Ti2SiTe2 [R-3m]; r2SCAN+rVV10; average volume per atom: 22.4 A^3/atom
Bi$_{10}$Cu$_{11}$Sb$_{2}$S$_{23}$ [Pm, no. 6]; DFT-r2SCAN; average volume per atom: 22.6 A^3/atom
BeCN$_{2}$ [Cmc2$_{1}$, no. 36]; DFT-r2SCAN; average volume per atom: 7.6 A^3/atom
MgInAs [P2$_{1}$/m, no. 11]; DFT-r2SCAN; average volume per atom: 24.2 A^3/atom
TiCoRh2 [P4/mmm]; DFT-r2SCAN; average volume per atom: 13.5 A^3/atom
CaGa$_{4}$O$_{7}$ [C2/c, no. 15]; DFT-r2SCAN; average volume per atom: 13.5 A^3/atom [experiment: volume 13.36 Å³/atom (diffraction)]
Li$_{4}$CuGa$_{2}$SbS$_{8}$ [P$\bar{4}$2m, no. 111]; r2SCAN+rVV10; average volume per atom: 19.9 A^3/atom
Cd$_{2}$GeTe$_{4}$ [P$\bar{4}$2m, no. 111]; r2SCAN+rVV10; average volume per atom: 33.9 A^3/atom